Computed values

Compound  Space group  Case  Method  Remark  Result  lab value
AlMgRhTi  F-43m, no. 216  using the MgTiRhGa cell parameters  DFT-PBEsol  -  total (electronic + ionic) dielectric constant 40.7  -
GeLa2Rh  Amm2, no. 38  -  DFT-r2SCAN  -  cell volume per atom 25.4 Å³/atom  -
Ca2MgNP  P4/mmm, no. 123  -  DFT-HSE06  -  cell volume per atom 18.6 Å³/atom  -
Pb2S2Se2Ti  Fmm2, no. 42  using the Cd2TiSe2S2 cell parameters  DFT-PBEsol  -  softest optical mode frequency at q = 0 (negative if unstable) -28.07 cm-1  -
AgBiIn2Sn  P3m1, no. 156  -  DFT-HSE06  without LO-TO splitting  top zone-centre optical mode 128 cm-1  -
HfTiNiSi3  Amm2  -  DFT-PBEsol  -  average DOS within approximately ±0.2 eV of the Fermi level 0.722 states/eV per atom; G_VRH 58.73 GPa; polycrystalline Young's modulus (Hill) 154.9 GPa; Poisson's ratio (Voigt–Reuss–Hill average) 0.319; longitudinal sound velocity v_l (polycrystalline) 5.610 km s⁻¹; polycrystalline transverse sound velocity 2.893 km s⁻¹  -
CdP4Si2Zn  I-4, no. 82  -  AM05  -  electron effective mass m* 0.46 mₑ  -
Zr2WMo  P4mm  -  PET-OMat-S (machine-learned potential)  without LO-TO splitting  top zone-centre optical mode 226 cm-1  -
ordered MgS0.5Te0.5  P3m1, no. 156  pressurized to 4 GPa  PET-OMAD-S (machine-learned potential)  -  cell volume per atom 25.3 Å³/atom  -
ScBiO3  Cc  -  DFT-PBEsol  -  cell volume per atom 13.5 Å³/atom  ScBiO3 (C2): volume = 13.73 Å³/atom (diffraction)
Cl2PtTe  P2_1/m, no. 11  -  SCAN+rVV10  -  electron effective mass m* 0.42 mₑ  -
tilasite (AsCaFMgO4)  -  pressurized to 12 GPa  DFT-HSE06  -  calculated bandgap 6.90 eV  -
Nb2Si6Zr  C222, no. 21  -  MS1  -  average DOS within approximately ±0.2 eV of the Fermi level 0.218 states/eV per atom  -
BiNbO4  Cmc21  -  DFT-HSE06  -  calculated bandgap 3.74 eV  BiNbO4 (Pnna): optical gap = 3.08 eV (at an unstated temperature, by diffuse reflectance, on a polycrystal)
F6RbTc  Fm-3m, no. 225  -  DFT-PBEsol  without LO-TO splitting  top zone-centre optical mode 660 cm-1  -
Ba2LaS3  P-3m1  -  PET-OMat-S (machine-learned potential)  -  softest optical mode frequency at q = 0 (negative if unstable) 71.19 cm-1  -
Fe2Ge4IrRuSr2  C222, no. 21  -  PET-OMat-S (machine-learned potential)  -  ΔH_f -0.41 eV per atom  -
AgCu3Ni  Imm2, no. 44  -3% equibiaxial strain in (001)  DFT-PBEsol  -  softest optical mode frequency at q = 0 (negative if unstable) 102.8 cm-1  -
Cl6GeNa2Sn  R3, no. 146  -  PET-MAD-S 1.6 (machine-learned potential)  without LO-TO splitting  top zone-centre optical mode 300 cm-1  -
In3LiSc3Si2  P-62m, no. 189  using the Sc3CuIn3Si2 cell parameters  DFT-r2SCAN  -  average DOS within approximately ±0.2 eV of the Fermi level 0.422 states/eV per atom  -
Ba3Na3P2Sb  P-62m, no. 189  -  mBEEF  doubtful: the cell isn't fully relaxed  reciprocal of the direction-averaged inverse hole effective mass 0.409 mₑ  -
AlGeMn2  I4mm, no. 107  +2% strain along [110], no Poisson relaxation  HSEsol  -  average electron speed at the Fermi level 3.706 10⁵ m/s; strain energy 5.442 meV atom⁻¹; uniaxial stress σ (positive in tension) 6.694 GPa  -
Co5NiPt3  P31m, no. 157  -  SOGGA11  -  average DOS within approximately ±0.4 eV of the Fermi level 1.173 states/eV per atom; spin polarisation near the Fermi level -62.98 %; largest single-site spin moment (m_max) 1.824 μ_B; ΔH_mix relative to Ni2Pt (P-3m1) and Co2Pt (P-3m1) -2.069 meV atom⁻¹  -
TaNbZnNi  P4mm  -  OFR2  -  average DOS within approximately ±0.2 eV of the Fermi level 0.829 states/eV per atom; average electron speed at the Fermi level 3.360 10⁵ m/s  -